Q: What does r2SCAN give for TaMoCo10 (R-3, No. 148)?
A: The magnetic moment is 1.1 μB per atom.

Q: What does TM give for UCu2P2 (P-3m1, No. 164) ((10-10) biaxial strain, ε = +1.5%)?
A: The magnetic moment is 0.4 μB per atom.

Q: What does SCAN give for karelianite (V2O3)?
A: The magnetic moment is 0.8 μB per atom.

Task: estimate the LDA (VWN) result for URuAl5 (P4/mmm, No. 123) (remark: not the ground state).
Answer: magnetic moment 0.2 μB per atom

Task: estimate the PBEsol result for Co2NiPtAl4 (Pmm2, No. 25).
Answer: magnetic moment 0.1 μB per atom

Task: estimate the PBEsol result for Co3Pt2Cu (C2/m) (-1.5% biaxial strain in the (001) plane).
Answer: magnetic moment 0.9 μB per atom

Task: estimate the vdW-DF2 result for La2NiGaO6 (C2/m, No. 12) (ferromagnetic order).
Answer: magnetic moment 0.1 μB per atom

Q: What does r2SCAN give for FeNiHf2O6 (R3, No. 146)?
A: The magnetic moment is 0.6 μB per atom.

Task: estimate the r2SCAN result for Cr6FePt5 (Immm, No. 71) (remark: doubtful).
Answer: magnetic moment 0.6 μB per atom

Task: estimate the r2SCAN+D3(BJ) result for Zr2VS4Te2 (Cm, No. 8) (shear strain of +3% between the [010] and [001] directions).
Answer: magnetic moment 0.1 μB per atom

Q: What does PBEsol give for FeCoRuGe (P3m1, No. 156) (ordered P3m1 structure with 33% unlike-atom pairs)?
A: The magnetic moment is 1.2 μB per atom.
When FeCoRuGe (F-43m) is measured, the saturation moment per atom is 1.25 μB (5 K, isothermal magnetisation).

Q: What does PBEsol give for AlNiO3 (R3c, No. 161)?
A: The magnetic moment is 0.2 μB per atom.

Q: What does r2SCAN give for Fe2CoSn (F-43m, No. 216)?
A: The magnetic moment is 1.6 μB per atom.

Task: estimate the HISS result for IrMn (P4/mmm) (+1% biaxial strain in the (001) plane).
Answer: magnetic moment 0.2 μB per atom

Q: What does LDA give for CuC4N6 (P42/mnm, No. 136) (fixed MnC4N6 cell)?
A: The magnetic moment is 0.1 μB per atom.

Q: What does HSE03 give for CrPt5 (Pm, No. 6)?
A: The magnetic moment is 0.0 μB per atom.